Calculated properties

HSE06+D3(BJ) run on monoclinic Ge₂SSe₃ [Cm, No. 8], -3.6% biaxial (001) strain at constant perpendicular cell length finished: computed band gap Eg = 1.57 eV
revM06 run on rocksalt CaTe [Fm3̄m, No. 225] finished: computed band gap Eg = 3.90 eV [experimental value: optical gap 4.1 eV]
HSE06 run on orthorhombic Cs₃TaS₂Se₂ [Fmm2, No. 42] finished: computed band gap Eg = 3.42 eV
HISS run on triclinic PSe₂S₃F [P1, No. 1] finished: computed band gap Eg = 2.08 eV
r2SCAN run on tetragonal Cs₄TlI₄Cl [I4, No. 79] finished: computed band gap Eg = 4.14 eV
vdW-DF-cx run on PdIn2 [I4/mcm], +0.8% biaxial strain in the (100) plane finished: computed band gap Eg = 0.00 eV
HSE06 run on zincblende CoN, uniaxial [110] strain of -4.5% finished: computed band gap Eg = 0.00 eV
evGW0@PBEsol run on GaAl3N4 [Amm2], +2% uniaxial strain along [100], other dimensions held finished: computed band gap Eg = 4.53 eV [experimental value: GaAl3N4 (alloy, P63mc): band gap 5.2 eV (film, doped, 295 K, photoluminescence)]